| Formula | Symmetry | Case | experimental value | Theory | Remark | Result |
|---|---|---|---|---|---|---|
| Li₂HOI | #62 | (001) surface plane, 6.5 Å film | - | PBE+D4 | doubtful: it includes the strain energy of another functional's geometry | specific surface energy 0.26 J/m^2 |
| AlGa₅PAs₅ | #6 | - | - | PBE0 | - | calculated largest gap near EF 2.108 eV; calculated gap between the highest occupied and lowest unoccupied levels 2.108 eV |
| ordered Sc₀.₇₅In₀.₂₅N | #139 | C atom occupying a N lattice site (next to 2 In and 4 Sc), 12.5% C | - | PBEsol0 | doubtful | total spin moment per cell 0.222 μB; highest spin moment of any atom 0.059 μB |
| ordered In₀.₅Ga₀.₅Se | #160 | - | - | LDA | - | calculated Eg^dir 0.280 eV |
| Zn₆TeS₂Se₃ | #5 | (100) surface plane, 6.0 Å film | - | Stillinger-Weber (force field) | - | specific surface energy 1.00 J/m^2 |
| body-centered cubic Li | - | neutral lattice vacancy, 54-atom cell | - | LDA | - | density of states within about 0.4 eV of the Fermi energy 0.494 states/eV per atom |
| Sr2CrHfO6 | Fm-3m | Sb substituting for Cr, 1 in 4 | - | GGA-PBEsol | - | density of states within about 0.4 eV of the Fermi energy 0.249 states/eV per atom; spin polarization near the Fermi level 100 %; total spin moment per cell 7 μB; highest spin moment of any atom 2.147 μB |
| Ni₃Pd | #47 | (110) surface plane, 8.3 Å film | - | GGA-PBEsol | - | specific surface energy 1.98 J/m^2 |
| Zn₂MgO₃ | #40 | - | - | MACE-MPA-0+D3(BJ) (machine-learned potential) | - | cell volume per atom 14.8 Å³ per atom |
| ordered HgS₀.₅Te₀.₅ | #160 | P atom occupying a S lattice site, 1 in 7 | - | GGA-PBEsol | - | density of states within about 0.4 eV of the Fermi energy 0.210 states/eV per atom |
| LuSi₂NbO₈ | #119 | B atom occupying a Si lattice site (site 2 of 2), 1 in 6 | - | revPBE | - | total spin moment per cell 1 μB; highest spin moment of any atom 0.145 μB |
| ZrS2 | P63mc | sheet, 1 layer | ZrS2 (P-3m1): ionisation energy 6.9 eV (single crystal, (001) face, photoemission threshold) | LDA | - | E_vac − E_VBM 6.56 eV |